Computed values

Compound	Symmetry	Case	measured	Theory	Remark	Result
AuAgZn₂	P4/mmm, no. 123	-	AuAgZn2 (Fm-3m): volume 15.60 Å³/atom (diffraction)	MACE-MPA-0 (machine-learned potential)	-	V/N 16.1 Å^3/atom
MnFeCoNi	P2/m, no. 10	-2.25% isotropic strain within the (001) plane	-	DFT (LDA)	-	D(E) averaged from about 0.2 eV below to about 0.2 eV above EF 1.459 states/eV per atom; average Fermi velocity 2.270 10⁵ m/s; near-EF spin polarization 10.56 %; largest single-site spin moment (m_max) 2.134 μB
AlB3N3P	Cm	-1% uniaxial strain along [001]	-	DFT (LDA)	-	V/N 8.3 Å^3/atom
Bi₃TaO₇	P-1, no. 2	-	-	DFT-PBEsol	doubtful: it includes the strain energy of another functional's geometry	formation energy per atom -1.81 eV/atom
VMoS₂Se₂	P-6m2, no. 187	under 1.5 GPa pressure	-	DFT (LDA)	-	D(E) averaged from about 0.2 eV below to about 0.2 eV above EF 0.537 states/eV per atom; largest single-site spin moment (m_max) 0.000 μB; near-EF spin polarization -5.88 %
Zn₅S₂SeTe₂	I-4m2, no. 119	-	-	Stillinger-Weber (force field)	-	C44 36.25 GPa; ν_VRH 0.329; longitudinal sound velocity vl (polycrystalline) 5.094 km/s; polycrystalline transverse sound velocity 2.570 km/s; elastic-constant Debye temperature TD 297.4 K
Pd₄GeSi₃	R3, no. 146	-	-	PET-OMat-S (machine-learned potential)	without LO-TO splitting	highest phonon wavenumber at q = 0 (without LO–TO splitting) 256 1/cm
AlBN₂	Pm, no. 6	+2.4% isotropic strain within the (001) plane	-	rev-vdW-DF2	-	calculated lowest direct bandgap 3.046 eV
V₃W₄N₇	P3m1, no. 156	ε = +1.6% along [0001], all other strain components zero	-	DFT-r2SCAN	-	average nearest-neighbor distance 2.134 angstrom; minimum first-shell coordination distance d_min of V 2.085 angstrom; longest V–neighbour distance in the first coordination sphere 2.135 angstrom
Sr₂N	R-3m, no. 166	+1.6% axial strain in the [0001] direction	-	LDA (VWN)	-	D(E) averaged from about 0.2 eV below to about 0.2 eV above EF 0.315 states/eV per atom; average Fermi velocity 4.734 10⁵ m/s
zinc blende AlN	-	-	AlN (P63mc): volume 10.43 Å³/atom (diffraction)	AM05	-	V/N 10.5 Å^3/atom
Pt₂Si	Pnnm, no. 58	-	-	AM05	-	D(E) averaged from about 0.4 eV below to about 0.4 eV above EF 0.402 states/eV per atom